DFT results

revPBE+D3(BJ) gives the (010) surface of Ba2Bi3 [Immm] (7.8 Å film) a computed band gap E_g of 0.00 eV. Experimentally, bulk Ba2Bi3 (Immm) has a band gap of 0 eV (a metal, no gap).
GGA-PBEsol predicts that Hf2ZrTi2N5 [C2/m] has a computed band gap E_g of 0.00 eV.